MgCd<sub>2</sub>SeTe<sub>2</sub> in Imm2 was studied in r2SCAN meta-GGA, where its compression modulus equals 43 GPa. vacancy-ordered double perovskite PtCs<sub>2</sub>Cl<sub>6</sub> (under 1 GPa) was studied in DFT (PBEsol), where its lattice constant a equals 9.951 Å, its density ρ equals 4.540 g/cm3, its avg. NN distance r<sub>NN</sub> equals 2.588 Å, its shortest bond length from Pt to its first coordination sphere equals 2.321 Å, its maximum first-shell bond length around platinum equals 2.321 Å and its volumetric change equals -6.610 %. Experimentally, PtCs2Cl6 (Fm-3m) at ambient pressure has a = 10.19 Å (powder) and a density of 4.197 g/cm³.